B3LYP run on NaAu31S16 [R-3m] finished: E_form = -0.31 eV/atom
DFT (r2SCAN) run on triclinic Cu5Au4Al(001) surface [No. 2] finished: electron work function = 4.67 eV
DFT (r2SCAN) run on cubic perovskite SrTaO3, point defect N_i (remark: sensitive to the k-mesh) finished: binding energy Eb of one inserted N atom = 1.25 eV
DFT (r2SCAN) run on tetragonal ZnAl60Si15 [No. 79], spin-restricted finished: E_form = 0.14 eV/atom
hybrid DFT (HSE06) run on monoclinic Ba(SCN)2 [No. 15] finished: calculated smallest direct gap = 5.10 eV
DFT (r2SCAN) run on rhombohedral CdNi4O8(01-18) surface [No. 166] finished: surface energy γ = 0.86 J m⁻²
DFT (r2SCAN) run on orthorhombic AlWCl8(101) surface [No. 63] finished: surface energy γ = 0.03 J m⁻²
DFT (r2SCAN) run on tetragonal La2SnO(001) surface [No. 129] finished: surface energy γ = 0.48 J m⁻²
DFT (r2SCAN) run on Th2Ru12As7 [P-6] finished: volume = 15.8 Å^3/atom
hybrid DFT (HSE06) run on rhombohedral Tl3SbS3 [No. 160] finished: calculated band gap = 2.21 eV; vs experimental value: band gap = 1.78 eV (optical spectroscopy)
DFT (r2SCAN) run on Hf3Tc2Pt [P4/mmm] finished: volume = 17.5 Å^3/atom
DFT (r2SCAN) run on CaTi63 [Fmm2] finished: density = 4.53 g/cc, decomposition energy ΔEd (compound minus competing phases) = 55 meV atom⁻¹, cohesive energy per atom = 4.59 eV/atom, electronic DOS g(EF) = 0.86 per eV per atom
DFT (r2SCAN) run on monoclinic Ga11Si36C36SbN12 [No. 8] finished: E_form = -0.34 eV/atom
r²SCAN+rVV10 run on YB4 [P4/mbm] finished: density = 4.35 g/cc, decomposition energy ΔEd (compound minus competing phases) = -121 meV atom⁻¹, cohesive energy per atom = 6.58 eV/atom, electronic DOS g(EF) = 0.10 per eV per atom; vs experimental value: density = 4.356 g/cm³ (X-ray density)
DFT (r2SCAN) run on orthorhombic GeSi7O16 [No. 71] finished: density = 4.56 g/cc, decomposition energy ΔEd (compound minus competing phases) = 136 meV atom⁻¹, cohesive energy per atom = 6.15 eV/atom
DFT (r2SCAN) run on ZrBe [Pm-3m], (100) surface finished: electron work function = 4.22 eV
HSEsol run on tetragonal Tl3ZnCl5 [No. 140] finished: E_form = -1.15 eV/atom
G0W0 with spin-orbit coupling run on orthorhombic ZnAlAsSe [No. 25] finished: calculated band gap = 2.27 eV
r²SCAN, against HSE06's band edges run on monoclinic AlTaO4 [No. 12], point defect Zn_i finished: depth of the donor charge transition level from the CBM = 1.76 eV, distance of the deepest charge transition level from the closer band edge = 1.76 eV
r²SCAN+rVV10 run on monoclinic Tl2Sn2S5 [No. 15] finished: volume = 26.0 Å^3/atom; vs experimental value: volume = 25.97 Å³/atom (diffraction)
r²SCAN+U run on monoclinic ZrVO4 [No. 13] finished: net spin moment = 0.00 μ_B/atom
r²SCAN+U, scaled to measurement run on orthorhombic CaNb2O4 [No. 57] finished: r²SCAN+U emission energy Eem of Mn²⁺ = 1.73 eV
r²SCAN+rVV10 run on hexagonal PaZr2 [No. 191] finished: E_form = 0.21 eV/atom
hybrid DFT (HSE06) run on rhombohedral Li4Zr3S8 [No. 166] finished: calculated smallest direct gap = 1.92 eV, calculated band-gap energy (incl. SOC) = 1.88 eV